Calculated properties

compound & symmetry & system & functional & remark & result & experiment \\
\hline
Al1 B2 & P6/mmm, No. 191 & - & GAM & - & DOS within ~0.4 eV of E$_F$ 0.126 states/eV per atom & - \\
Sc2Pt5Zn & - & (100) film, about 8 Å thick (on the ordered crystal's own axes), with Ir for the outermost Pt & HSE06 & - & DOS within ~0.2 eV of E$_F$ 0.327 states/eV per atom & - \\
Bi1 Mg1 Zn1 & - & neutral vacancy on the Zn sublattice (V$_{\mathrm{Zn}}$) in a sheet, periodic cell with 24 atoms & r²SCAN & doubtful & work function 4.23 eV & - \\
L10 FePt & - & Zn-on-Fe substitution (Zn$_{\mathrm{Fe}}$), dopant: Zn, 12.5% & PBEsol & - & DOS within ~0.4 eV of E$_F$ 0.745 states/eV per atom; spin polarisation near the Fermi level -40.59 %; total spin magnetic moment of the cell 23 Bohr magnetons; maximum spin magnetic moment on a single atom 2.989 Bohr magnetons & - \\
La4 Mg1 Ru1 & F$\bar{4}$3m, No. 216 & Mn-on-Ru substitution (Mn$_{\mathrm{Ru}}$), on 1 of 4 sublattice sites & r²SCAN & - & unit-cell parameter a 14.42 Å; average distance from the dopant site to its 6 nearest neighbors 3.077 Å; relative variation of the volume per atom 2.166 % & - \\
Li2TeI6 & R-3 & - & HSE06+D3 & - & atomic volume 35.8 Å³ per atom & - \\
Ge5 Nb4 Pt5 & P1, No. 1 & neutral vacancy on the Nb sublattice (V$_{\mathrm{Nb}}$), vs. pure elements, 28 atoms/cell & rVV10 & doubtful: it includes the strain energy of another functional's geometry & energy of formation 2.33 eV & - \\
Co1 Rh3 Ru3 & R3m, No. 160 & (11$\bar{2}$0)-oriented surface, 6.6-Å-thick slab & SOGGA & - & net spin moment 0.40 μB/atom & - \\
TaAs & I41md & Nb substituting for Ta, 1 in 18 & rev-vdW-DF2 & doubtful: it includes the strain energy of another functional's geometry & substitution energy -0.33 eV & - \\
Pb1 S2 Sn1 & P3m1, No. 156 & neutral vacancy on the S sublattice (V$_{\mathrm{S}}$) (next to 3 Pb), vs. pure elements, 36 atoms/cell & PET-MAD-S 1.6 (machine-learned potential) & doubtful: it includes the strain energy of another functional's geometry & energy of formation 2.50 eV & - \\
Cd6 Se5 Te1 & P31m, No. 157 & - & N12 & - & calculated band gap 0.54 eV & - \\
MgZn2Se2Te & Cm & - & PBEsol & - & strong-absorption onset (α = 10 μm⁻¹) 2.795 eV; R(589 nm) 25.18 %; n at 589 nm 3.001; extinction coefficient at 589 nm 0.195; n at 193 nm 1.953; extinction coefficient at 193 nm 2.132 & - \\
Cd5ZnS6 & Pm & neutral Cd vacancy (site 2 of 5), 24-atom cell, from the pure elements & BEEF-vdW & doubtful: it includes the strain energy of another functional's geometry & energy of formation 3.71 eV & - \\
L10 CoPt & P4/mmm, No. 123 & - & PBEsol & - & unit-cell parameter a 2.660 Å; lattice constant c 3.663 Å & a = 2.691, c = 3.684 Å (diffraction) \\
Br2 I1 Ti1 & Ama2, No. 40 & - & optPBE-vdW & - & formation enthalpy -1.42 eV atom⁻¹ & - \\
TiIrGe & P-6m2 & Sb substituting for Ge, 1 in 12 & r²SCAN & - & unit-cell parameter a 4.273 Å; lattice constant c 2.875 Å; average distance from the dopant site to its 3 nearest neighbors 2.582 Å; relative variation of the volume per atom 1.279 % & - \\
Co2 Cu6 Ni3 Pt5 & P1, No. 1 & - & MACE-MPA-0 (machine-learned potential) & - & polycrystalline shear modulus in the Voigt-Reuss-Hill approximation 64.84 GPa; E$_{VRH}$ 173.5 GPa; highest phonon frequency at q = 0 for the cell used in the calculation 225.8 cm^-1; mixing energy relative to CoNi$_4$Cu$_3$ and CoPt$_4$Cu$_3$ in the Cm structure -14.76 meV/atom; ν$_{VRH}$ 0.338; aggregate compressional wave velocity V$_P$ 4.490 km s⁻¹ & - \\
P1 Te1 U1 & I4/mmm, No. 139 & (100)-oriented surface, 4.0-Å-thick slab & PBEsol & - & calculated band gap 0.00 eV & - \\
RbGa2F7 & Cmmm & - & PBEsol & - & formation enthalpy -2.63 eV atom⁻¹ & - \\
Bi1 F6 Ni1 & R$\bar{3}$, No. 148 & Mn-on-Ni substitution (Mn$_{\mathrm{Ni}}$), on 1 of 4 sublattice sites & r²SCAN & doubtful & total spin magnetic moment of the cell 7.487 Bohr magnetons; maximum spin magnetic moment on a single atom 2.586 Bohr magnetons & - \\
Ge1 Pt1 S2 Se1 & C2/m, No. 12 & neutral Ge on the Se site (Ge$_{\mathrm{Se}}$), periodic cell with 30 atoms & r²SCAN+rVV10 & - & mean outward relaxation of the nearest neighbours around the defect 0.136 Å; largest displacement of a host atom 0.250 Å & - \\
Ga1 Nb1 O4 & C2/m, No. 12 & Se-on-O substitution (Se$_{\mathrm{O}}$) (site 1 of 4), on 1 of 24 sublattice sites & optB86b-vdW & doubtful: it includes the strain energy of another functional's geometry & substitution energy 5.16 eV & - \\
Au3 Sn2 Sr1 & C2/m, No. 12 & (110)-oriented surface, 9.2-Å-thick slab & r²SCAN+SOC & doubtful: it includes the strain energy of another functional's geometry & γ$_{surf}$ 0.63 J/m² & - \\
Cd1 Hg4 Se1 Te4 & P1, No. 1 & - & Stillinger-Weber (force field) & - & polycrystalline shear modulus in the Voigt-Reuss-Hill approximation 16.33 GPa; E$_{VRH}$ 43.61 GPa; highest phonon frequency at q = 0 for the cell used in the calculation 218.5 cm^-1; mixing energy relative to Cd$_5$SeTe$_4$ and Hg$_5$SeTe$_4$ in the I$\bar{4}$ structure -1.660 meV/atom; ν$_{VRH}$ 0.335; aggregate compressional wave velocity V$_P$ 2.930 km s⁻¹ & - \\
Ge1 Ru1 Ta1 & P$\bar{6}$m2, No. 187 & - & r²SCAN & - & unit-cell parameter a 4.270 Å; lattice constant c 2.905 Å & - \\
C1 Ni1 Ti1 & P$\bar{6}$2m, No. 189 & Si-on-C substitution (Si$_{\mathrm{C}}$) (next to 3 Ni and 6 Ti), on 1 of 9 sublattice sites & SOGGA & - & substitution energy 0.28 eV & - \\
Hf1 N3 Ti2 & P4/nmm, No. 129 & S-on-N substitution (S$_{\mathrm{N}}$) (next to 6 Ti), on 1 of 24 sublattice sites & SevenNet-l3i5 (machine-learned potential) & - & substitution energy 1.55 eV & - \\
B4 Mo1 V2 & Immm, No. 71 & (100)-oriented surface, 6.0-Å-thick slab & PET-OMat-S (machine-learned potential) & - & γ$_{surf}$ 3.32 J/m² & - \\
Ge4 Hf1 La2 Pt3 & C222, No. 21 & Sb-on-Ge substitution (Sb$_{\mathrm{Ge}}$) (site 1 of 3), on 1 of 12 sublattice sites & optB88-vdW & doubtful: it includes the strain energy of another functional's geometry & substitution energy 0.82 eV & - \\
Al5 Cu1 Fe1 La1 & C2, No. 5 & - & HSE06 & - & calculated band gap 0.00 eV & - \\
B1 Ca1 N3 Sr2 & P4/mmm, No. 123 & (110)-oriented surface, 10.4-Å-thick slab & HSE06 & - & valence band maximum below the vacuum level 3.01 eV & - \\
C1 Mn1 O3 & P2/c, No. 13 & - & LDA & not the ground state & calculated largest eigenvalue gap in the neighborhood of the Fermi level 1.788 eV; calculated ε(lowest unoccupied) − ε(highest occupied) 1.788 eV & - \\